DFT results

When NaNbO3 (R3c) is measured, the volume is 11.93 Å³/atom (84 K, diffraction). Calculations on rhombohedral NaNbO₃ (sodium metaniobate) (R3c, No. 161) with r²SCAN+rVV10 yield a mean atomic volume of 11.8 Å³/atom.

Calculations on monoclinic MgHf₅N₆ (C2/m, No. 12) with r²SCAN yield a formation energy of -1.83 eV per atom.

Calculations on cubic TmAgSn (F4̄3m, No. 216) with r²SCAN+rVV10 yield a compression modulus of 85 GPa.

Calculations on the (10-17) surface of InGa3S4 (P3m1) with r²SCAN+rVV10 (remark: may be polar) yield a surface energy per unit area of 0.75 J/m^2.

Calculations on hexagonal ScMoC₂ (P6₃/mmc, No. 194) with r²SCAN yield a net magnetization of 0.00 μB per atom.

With r²SCAN, we obtain for PON (P212121) an electron DOS mass of 0.58 m_0, a valence-band DOS effective mass of 3.84 m_0, a minimum CB to CB+1 separation ΔE_min around the CBM of 0.05 eV, an effective electron mass m_n* in the direction of lowest mass of 0.53 m_0, a maximum directional electron effective mass of 0.68 m_0 and an energy separation between the CBM and the opposite-spin conduction band edge of 0.00 eV.

With r²SCAN, we obtain for cubic KWO₃ (Pm3̄m, No. 221) a photon-energy span of the optically clear window above the lowest-lying plasmon mode of 1.66 eV, a hyperbolic bandwidth of 0.00 eV, a chroma C* of 113, a CIE 1976 lightness (L*) of 88, a colour coordinate a* of -6 and a CIELAB b* of 113.

With r²SCAN, we obtain for tetragonal MnAlSi (P4/nmm, No. 129) a compression modulus of 135 GPa.

Calculations on hexagonal Li₃Ir₂ (P6₃/mmc, No. 194) with PBEsol yield a mean atomic volume of 13.7 Å³/atom.

Calculations on TiGeO4 (I-4m2) (temperature: 300, grain: 20) with Boltzmann equation in PET-MAD, on a structure that the potential relaxed and DFT didn't yield a κ_C/(κ_P + κ_C) at 300 K (phonon BTE, ML potential) of 2.14 %, a τ_4ph⁻¹/τ_tot⁻¹ for heat-carrying phonons at T = 300 K (machine-learned potential, Boltzmann equation) of 4.2 %, a mean free path above which phonons carry half of the heat at 300 K (Boltzmann transport, machine-learned potential) of 38.3 nm, a κ_lat (a axis, 300 K, MLIP-BTE) of 19.66 W/(m·K), a MLIP-based phonon thermal conductivity in the b direction at 300 K from Boltzmann transport theory of 19.66 W/(m·K) and a lattice thermal conductivity along the c axis at 300 K (BTE, MLIP) of 16.58 W/(m·K).

Calculations on monoclinic Ca₃YAlGeTe₂O₁₄ (C2/m, No. 12) with G0W0@r²SCAN (with r²SCAN's spin-orbit coupling added) yield a minimum vertical band gap from one-shot GW with spin-orbit coupling of 4.78 eV and a calculated direct QP gap minus fundamental QP gap (G_0W_0, SOC included) of 0.36 eV.

Calculations on rhombohedral ZnHf₂N₂S₂ (R3̄m, No. 166) with HSE06 yield a calculated minimum direct energy gap of 3.51 eV.

With r²SCAN, we obtain for rhombohedral Ag₆Sn (R3̄m, No. 166) a net magnetization of 0.00 μB per atom.

With r²SCAN+D4, for the best-conducting or the mean polarisation, we obtain for triclinic Lu₂Hg₉Ge₄F₂₄ (P1̄, No. 2) (wavelength: 633, thickness: 10) a first plasmon energy E_p (best-conducting or mean polarisation) of 4.29 eV.

Calculations on TlCoTe2 (P-3m1) with r²SCAN yield a calculated band gap E_g of 0.00 eV.

Experimentally, NiAl (Pm-3m) has a density of 6.05 g/cm³. Calculations on B2 nickel monoaluminide (Pm3̄m, No. 221) with r²SCAN yield a density of 6.08 g/cm³, a decomposition energy (negative if stable) of -58 meV/atom, a cohesive energy of the solid of 4.79 eV per atom and a density of states at the Fermi energy of 0.39 per eV per atom.

Calculations on Sc2Pd4PbGe (P4/mmm) with r²SCAN yield a density of 9.64 g/cm³, a decomposition energy (negative if stable) of 58 meV/atom, a cohesive energy of the solid of 4.64 eV per atom and a density of states at the Fermi energy of 0.44 per eV per atom.

With derived from displacements and Berry phases for the dielectric response (r²SCAN+U), we obtain for tetragonal TaVO₄ (I4₁md, No. 109) an average frequency of the IR-active modes of 155 cm-1.

With r²SCAN, we obtain for orthorhombic Fe₂Co₇Si₃ (Immm, No. 71) a mean atomic volume of 10.8 Å³/atom.

Calculations on tetragonal Cd₂(BF₄)As (I4̄2d, No. 122) with r²SCAN+rVV10 yield a formation energy of -2.06 eV per atom.

With r²SCAN's bands fitted to HSE06's (with spin-orbit coupling), we obtain for monoclinic ordered PtSn₀.₅Si₀.₅Se (P2₁, No. 4) (temperature: 900, bands: hse06, carriers: holes, doping: 19) an E_CBM − E_VBM of the bands used (HSE06+SOC) of 0.84 eV.

Calculations on tetragonal ordered In₀.₂₅Ga₀.₂₅Al₀.₅N (P4̄m2, No. 115) with r²SCAN yield a density of 5.18 g/cm³, a decomposition energy (negative if stable) of 59 meV/atom and a cohesive energy of the solid of 4.89 eV per atom.

Calculations on TlBO2 (R-3c) with r²SCAN yield a formation energy of -1.93 eV per atom.

Calculations on hexagonal Sc₂Nb₂SnC₃ (P6₃/mmc, No. 194) with r²SCAN yield a 300 K resistivity of 8-nm-wide square nanowires calculated with the r²SCAN functional of 33.9 micro-ohm cm.

With r²SCAN, we obtain for HgZnTe2 (P-4m2) a formation energy of -0.37 eV per atom.

With r²SCAN, we obtain for hexagonal MnOs₃ (P6₃/mmc, No. 194) a maximum local magnetic moment of 2.61 μB, a J_s of 0.24 T, an absolute value of the spin polarization at E_F of 41 % and an energy of the lowest non-ferromagnetic order relative to the ferromagnetic state of 28 meV per magnetic atom.

Calculations on orthorhombic Ca₃Hf₂O₇ (Cmc2₁, No. 36) with HSE06 with spin-orbit coupling yield a valley splitting Δ_v of the valence band edge at the HSE06 level of 3 meV and a direct–fundamental bandgap difference ΔE_g in HSE06 with SOC of 0.06 eV.

Calculations on hexagonal BaNi₃Ge₂ (P6₃/mmc, No. 194) with r²SCAN yield a net magnetization of 0.00 μB per atom.

With r²SCAN+rVV10, we obtain for Cu4S5 (R3m) a formation energy of -0.23 eV per atom.

Calculations on Fe2VAl (F-43m) with r²SCAN yield a mean atomic volume of 12.8 Å³/atom.

With HSEsol, we obtain for triclinic KN₃H (P1, No. 1) a calculated minimum direct energy gap of 4.13 eV, a density of 1.57 g/cm³ and a decomposition energy (negative if stable) of 27 meV/atom.

Calculations on LuCuO2 (R-3m) with r²SCAN yield a mean atomic volume of 14.5 Å³/atom.